Computed values

formula, symmetry, observed, method, volume [Å^3/atom]
K2BiInI6, R3, -, r2SCAN+rVV10, 46
strontium magnesium fluoride (SrMg2F6), "P-31m, #162", -, r2SCAN meta-GGA, 14
CoNi3Si8, Pm-3m, -, r2SCAN meta-GGA, 13
apatite-type Sr5As3O12F, -, "volume 15.22 Å³/atom (294 K, diffraction)", r2SCAN meta-GGA, 15
rock-salt thorium monocarbide, -, -, r2SCAN meta-GGA, 19
potassium sodium selenide (KNaSe), "Pnma, #62", volume 28.00 Å³/atom (diffraction), r2SCAN+rVV10, 27
ordered Hf0.5Ti0.5O2, "I41md, #109", -, r2SCAN meta-GGA, 11
Sr2IrO4 (distrontium iridium tetroxide), "I41/acd, #142", volume 13.89 Å³/atom (diffraction), r2SCAN meta-GGA, 14